MACE-MPA-0 (machine-learned potential) predicts that TiSe [Pnma] has a V/N of 17.6 Å³ per atom. When TiSe (Pnma) is measured, the volume is 17.56 Å³/atom (diffraction).

DFT-r2SCAN predicts that CdGeTeO₆ [P312, trigonal] (remark: without LO-TO splitting) has a highest optical phonon frequency at Γ of 716 cm⁻¹.

LAK predicts that Nb2TaRh [P4/mmm] has a V/N of 17.7 Å³ per atom.

HISS predicts that HfZrTaCu [I4/mmm, tetragonal] has a V/N of 19.0 Å³ per atom.